First-principles data

* SbTaTi2 (P4/mmm, No. 123): DFT-LDA (remark: without LO-TO splitting) highest optical phonon frequency at Γ 261 cm^-1
* NbCu5 (Cmmm): r2SCAN meta-GGA (remark: without LO-TO splitting) highest optical phonon frequency at Γ 252 cm^-1
* O5Ra4Sr (I4/m, No. 87), cell parameters taken from Ba4SrO5: r2SCAN meta-GGA (remark: without LO-TO splitting) highest optical phonon frequency at Γ 326 cm^-1
* Ag2Cu2Te4Ti (I-42m, No. 121), biaxially strained by -1.5% in the (001) plane: r2SCAN meta-GGA (remark: without LO-TO splitting) highest optical phonon frequency at Γ 277 cm^-1
* CoHf2N (Cmcm, No. 63), under uniaxial strain of -2.4% in the [010] direction, other dimensions fixed: r2SCAN meta-GGA (remark: without LO-TO splitting) highest optical phonon frequency at Γ 511 cm^-1
* SrAuP (P63/mmc), on the lattice of SrAuAs: DFT (PBEsol) (remark: without LO-TO splitting) highest optical phonon frequency at Γ 168 cm^-1
* Cu2S2SiTe2Zn (C2, No. 5): r2SCAN meta-GGA (remark: without LO-TO splitting) highest optical phonon frequency at Γ 458 cm^-1
* MgPb2SSe2 (Cmc21, No. 36): PET-MAD-S 1.6 (machine-learned potential) (remark: without LO-TO splitting) highest optical phonon frequency at Γ 285 cm^-1
* Mg3SSe2 (Immm, No. 71): DFT (PBEsol) (remark: without LO-TO splitting) highest optical phonon frequency at Γ 261 cm^-1
* MgS6Sr5 (C2/m, No. 12), under uniaxial strain of +2.4% in the [010] direction, other dimensions fixed: HSE06 hybrid DFT (remark: without LO-TO splitting) highest optical phonon frequency at Γ 258 cm^-1
* AgC2K (P4/mmm, No. 123), biaxially strained by -2.25% in the (110) plane: r2SCAN meta-GGA (remark: without LO-TO splitting) highest optical phonon frequency at Γ 2081 cm^-1 [experiment: unstrained AgC2K (P4/mmm): highest zone-centre phonon 1963 cm⁻¹ (Raman)]
* AlC3Nb2Ti (R3m, No. 160): DFT (PBEsol) (remark: without LO-TO splitting) highest optical phonon frequency at Γ 685 cm^-1
* Be4SeTe3 (Amm2, No. 38), biaxially strained by +3% in the (010) plane: GFN1-xTB (tight binding) (remark: without LO-TO splitting) highest optical phonon frequency at Γ 669 cm^-1
* half-Heusler AsCoZr, biaxially strained by +1.2% in the (001) plane: PET-OMat-S (machine-learned potential) (remark: without LO-TO splitting) highest optical phonon frequency at Γ 241 cm^-1
* CoNiSb4W2 (P-3m1, No. 164): HSE06 hybrid DFT (remark: without LO-TO splitting) highest optical phonon frequency at Γ 256 cm^-1
* Ba2Cu (I4/mmm, No. 139), cell parameters taken from Ba2Ag: rev-vdW-DF2 (remark: without LO-TO splitting) highest optical phonon frequency at Γ 92 cm^-1
* AlCTa2 (R-3m, No. 166): DFT (PBEsol) (remark: without LO-TO splitting) highest optical phonon frequency at Γ 702 cm^-1
* C4Nb3Zr (Pmmm, No. 47): HSE06 hybrid DFT (remark: without LO-TO splitting) highest optical phonon frequency at Γ 667 cm^-1
* C2GeSi5 (Pmm2, No. 25), under uniaxial strain of +3.6% in the [100] direction, other dimensions fixed: HISS (remark: without LO-TO splitting) highest optical phonon frequency at Γ 700 cm^-1
* Au3Pt (C2/m, No. 12), biaxially strained by +1.2% in the (001) plane: SevenNet-l3i5 (machine-learned potential) (remark: without LO-TO splitting) highest optical phonon frequency at Γ 134 cm^-1
* Au2RhSc (P4/mmm, No. 123), -1.5% strain applied along the [110] axis: r2SCAN meta-GGA (remark: without LO-TO splitting) highest optical phonon frequency at Γ 224 cm^-1
* Hg2Pb4SSe4Te (Cm, No. 8), cell parameters taken from Cd4Hg2Se4TeS: r2SCAN meta-GGA (remark: without LO-TO splitting) highest optical phonon frequency at Γ 203 cm^-1
* Zr2SSeTe2 (Imm2): r2SCAN meta-GGA (remark: without LO-TO splitting) highest optical phonon frequency at Γ 272 cm^-1
* HLiSe (Cc, No. 9), +0.8% strain applied along the [001] axis: HSE06 hybrid DFT (remark: without LO-TO splitting) highest optical phonon frequency at Γ 2388 cm^-1
* N3NbRuTa (Amm2, No. 38): PET-OMAD-S (machine-learned potential) (remark: without LO-TO splitting) highest optical phonon frequency at Γ 580 cm^-1
* TaV2N (C2/m): r2SCAN meta-GGA (remark: without LO-TO splitting) highest optical phonon frequency at Γ 710 cm^-1
* Sc2InN3 (C2/c): DFT (PBEsol) (remark: without LO-TO splitting) highest optical phonon frequency at Γ 602 cm^-1
* antiperovskite BiMg3N, at a pressure of 5 GPa: r2SCAN meta-GGA (remark: without LO-TO splitting) highest optical phonon frequency at Γ 479 cm^-1
* Cu2GeSnY2 (P3m1, No. 156): DFT (PBEsol) (remark: without LO-TO splitting) highest optical phonon frequency at Γ 214 cm^-1
* MoTi3 (Immm, No. 71): EAM (force field) (remark: without LO-TO splitting) highest optical phonon frequency at Γ 310 cm^-1
* cubic S2Ti (Fd-3m, No. 227), biaxially strained by -0.75% in the (110) plane: PET-MAD-S 1.6+D3(BJ) (machine-learned potential) (remark: without LO-TO splitting) highest optical phonon frequency at Γ 402 cm^-1
* B2O6SnTi (R-3, No. 148), biaxially strained by +1.6% in the (11-20) plane: r2SCAN meta-GGA (remark: without LO-TO splitting) highest optical phonon frequency at Γ 1213 cm^-1